compound & symmetry & system & method & calculated band gap [eV] & experimental value \\
\hline
SrPbTi2O6 & P4/mmm & on the lattice of SrPbHf2O6 & optB88-vdW & 1.55 & Pb0.5Sr0.5TiO3 (alloy): optical gap = 3.55 eV (film) \\
ScPdSb & F$\bar{4}$3m & cell parameters taken from ScNiSb & GW (G0W0@PBE) & 0.54 & unstrained ScPdSb (F-43m): band gap = 0.23 eV \\
GeHf$_{5}$N$_{8}$ & I$\bar{4}$ & - & HSE06@PBE & 2.98 & - \\
Bi$_{2}$O$_{2}$Se & I4/mmm & (110)-plane biaxial strain: +3.6% & GLLB-SC & 1.52 & - \\